First-principles data

AM05 run on B19 MoRh finished: N(E) within ~0.2 eV of EF = 0.792 states/eV per atom, average Fermi velocity = 5.032 10⁵ m/s
LDA run on ScZrBi in I4/mmm finished: N(E) within ~0.2 eV of EF = 1.099 states/eV per atom
PBEsol run on WNiCoCu in F-43m (remark: doubtful) finished: N(E) within ~0.2 eV of EF = 0.987 states/eV per atom, maximum spin magnetic moment on a single atom = 0.655 μ_B
PBEsol run on Hf4Si2GeZn in P-6m2 finished: N(E) within ~0.2 eV of EF = 0.518 states/eV per atom
LDA run on MoN (molybdenum mononitride) in P6_3/mmc, [1-100] axis strained uniaxially by +2.4% finished: N(E) within ~0.2 eV of EF = 0.403 states/eV per atom
LAK run on FeGe2 (iron digermanide) in I4/mcm finished: N(E) within ~0.2 eV of EF = 0.365 states/eV per atom, spin polarization near the Fermi level = 9.76 %, maximum spin magnetic moment on a single atom = 2.509 μ_B; vs experiment: ordered moment = 1.2 μB (tetragonal Al2Cu type, for Fe)
OFR2 run on Ni2Co3Ru5 in Amm2, ordered, space group Amm2, 40% unlike pairs (remark: doubtful: the average over energy may be far from the value at the Fermi level itself, and can even change the other way) finished: N(E) within ~0.2 eV of EF = 1.246 states/eV per atom
PBEsol run on Co3CuAl4 in P4/mmm, +2.4% uniaxial strain along [100] finished: N(E) within ~0.2 eV of EF = 0.446 states/eV per atom, E(ε) − E(0) = 4.051 meV per atom, stress along the uniaxial loading direction (positive for tension) = 4.130 GPa
WC run on NbMoAl6 in P4/mmm finished: N(E) within ~0.2 eV of EF = 0.499 states/eV per atom
HSE06 run on HfCuIn in P-62m, (0001) in-plane biaxial strain of +1.5% finished: N(E) within ~0.2 eV of EF = 0.268 states/eV per atom
r²SCAN run on Hf2TaW6 in C2/m finished: N(E) within ~0.2 eV of EF = 0.726 states/eV per atom
r²SCAN run on CaLaY2Te4 in P2/m, [001] axis strained uniaxially by +0.8% finished: N(E) within ~0.2 eV of EF = 0.527 states/eV per atom, E(ε) − E(0) = 0.296 meV per atom, stress along the uniaxial loading direction (positive for tension) = 0.387 GPa
PBEsol run on LaZnSn2 in P2_1/m finished: N(E) within ~0.2 eV of EF = 0.436 states/eV per atom
PBEsol run on Rh2Pt5 in C2/m, [100] axis strained uniaxially by -1% finished: N(E) within ~0.2 eV of EF = 1.798 states/eV per atom, E(ε) − E(0) = 1.150 meV per atom, stress along the uniaxial loading direction (positive for tension) = -2.569 GPa
TM run on TaAu2 in Immm finished: N(E) within ~0.2 eV of EF = 0.411 states/eV per atom, average Fermi velocity = 4.556 10⁵ m/s
r²SCAN run on MgSe2 in P6_3/mmc (remark: doubtful: the cell's symmetry or starting geometry may have kept it from a lower structure) finished: N(E) within ~0.2 eV of EF = 0.592 states/eV per atom